{"compound": "LiAsTeS", "space_group": "Pmc21", "method": "r²SCAN+D4", "formation energy [eV/atom]": -0.6}
{"compound": "Fe2VO4F2", "space_group": "P21", "method": "r²SCAN+U", "formation energy [eV/atom]": -2.2}
{"compound": "Cs2AgCuF8", "space_group": "Immm", "method": "r²SCAN+rVV10", "formation energy [eV/atom]": -2.1}
{"compound": "YNi4B", "space_group": "P6/mmm", "method": "r²SCAN", "formation energy [eV/atom]": -0.5}
{"compound": "HoZrS2", "space_group": "R-3m", "method": "GGA-PBE", "formation energy [eV/atom]": -1.7}
{"compound": "Rb2LiAlSb2", "space_group": "P-4m2", "method": "GGA-PBE", "formation energy [eV/atom]": -0.5}
{"compound": "CsEuBr2Cl", "space_group": "Pnma", "method": "r²SCAN+rVV10", "formation energy [eV/atom]": -2.4}
{"compound": "VMoNi4", "space_group": "Pmmm", "method": "r²SCAN", "formation energy [eV/atom]": -0.1}
{"compound": "lithium manganese oxide", "space_group": "R-3m", "lab value": "LiMn2O4 (Fd-3m): formation enthalpy -1381 kJ/mol (298 K)", "method": "r²SCAN+U", "formation energy [eV/atom]": -2.0}
{"compound": "Mg3CoO4", "space_group": "Pm-3m", "method": "r²SCAN", "formation energy [eV/atom]": -2.5}
{"compound": "Mn5Fe4Co6Si5", "space_group": "I-4", "method": "r²SCAN", "formation energy [eV/atom]": -0.3}
{"compound": "K2AuAs", "space_group": "P-3m1", "method": "r²SCAN+rVV10", "formation energy [eV/atom]": -0.5}
{"compound": "IrPt2B2H", "space_group": "P63/mmc", "system": "no spin", "method": "r²SCAN", "formation energy [eV/atom]": 0.2}
{"compound": "rhodium oxyhydroxide", "space_group": "Pmn21", "system": "no spin", "method": "optB86b-vdW", "formation energy [eV/atom]": -1.0}
{"compound": "CaPbTc2O6", "space_group": "Pmn21", "method": "r²SCAN", "formation energy [eV/atom]": -1.9}
{"compound": "Ag2SrGeO4", "space_group": "I222", "method": "HSE", "formation energy [eV/atom]": -1.4}
{"compound": "NaOH·2H2O", "space_group": "P-1", "method": "r²SCAN+rVV10", "formation energy [eV/atom]": -1.2}
{"compound": "Zr6PtCd", "space_group": "Pm-3", "method": "r²SCAN", "formation energy [eV/atom]": -0.3}
{"compound": "Li4CaZnFe4O10", "space_group": "Cm", "method": "r²SCAN", "formation energy [eV/atom]": -2.0}
{"compound": "V4InGeC2", "space_group": "P-6m2", "method": "r²SCAN", "formation energy [eV/atom]": -0.5}
{"compound": "Rb2PtI6", "space_group": "Fm-3m", "method": "HSEsol", "formation energy [eV/atom]": -0.9}
{"compound": "LiV5O8", "space_group": "R-3m", "method": "r²SCAN", "formation energy [eV/atom]": -2.6}
{"compound": "lithium indium oxide", "space_group": "Fd-3m", "method": "r²SCAN", "formation energy [eV/atom]": -1.9}
{"compound": "CsCu3TiS4", "space_group": "P-43m", "method": "r²SCAN+rVV10", "formation energy [eV/atom]": -0.8}
{"compound": "Th3Ni3Bi4", "space_group": "I-43d", "method": "r²SCAN+rVV10", "formation energy [eV/atom]": -0.7}
{"compound": "triiron phosphide", "space_group": "I-4", "lab value": "formation enthalpy -39 kcal/mol (298 K)", "method": "GGA-PBE", "formation energy [eV/atom]": -0.4}
{"compound": "Pb2CuNbO5", "space_group": "Cmm2", "method": "r²SCAN", "formation energy [eV/atom]": -1.7}
{"compound": "NaFe3Pd4", "space_group": "Pmmm", "method": "r²SCAN", "formation energy [eV/atom]": 0.0}
{"compound": "PdRhF6", "space_group": "R-3", "method": "r²SCAN", "formation energy [eV/atom]": -1.6}
{"compound": "CrGaB", "space_group": "Cmcm", "method": "GGA-PBE", "formation energy [eV/atom]": -0.2}
{"compound": "phosphorus", "space_group": "R-3m", "lab value": "P (red): formation enthalpy -18.4 kJ/mol (298 K, relative to white phosphorus)", "method": "optB86b-vdW", "formation energy [eV/atom]": 0.1}
{"compound": "Cs2KMnO4", "space_group": "P21/m", "method": "r²SCAN", "formation energy [eV/atom]": -1.9}